C6H7ClO3 (Pnma): calculated and measured properties

Volume. Calculations give 9.95 Å³/atom with r2SCAN+rVV10. Measurements give 10.50 Å³/atom (213 K, diffraction).